formula; space group; case; functional; result; expt.
LiRhAl2; Fm-3m; -; r2SCAN; volume 13.4 Å³/atom; volume = 13.35 Å³/atom (diffraction)
Bi₁₆ZrO₁₉(SO₃)₇; P1; -; HSE06; net magnetic moment 0.00 μB/atom; -
Cu₂HgSnTe₃Se; Cm; (110) facet; the study of adsorption in HSE06+D4 (starting from r²SCAN+rVV10's structures); "adsorption energy of O by HSE06+D4 1.59 eV; adsorption energy of S by HSE06+D4 -0.14 eV; adsorption energy of O less that of S by HSE06+D4 1.731 eV"; -
Tl₂PbZrS₄; C2/c; -; r2SCAN; calculated least direct gap 1.90 eV; -
Zr₃GaC₂; P6₃/mmc; -; r2SCAN; energy of the cheapest swap of two unlike atoms 4.81 eV; -
Y₃CuGe₂; Pnma; -; r²SCAN+rVV10; formation energy -0.84 eV/atom; -
TiSi2O6; C2/c; -; HSE06; calculated least direct gap 5.25 eV; -
Ti₄SiC₂; Cmcm; -; r2SCAN; volume 12.7 Å³/atom; -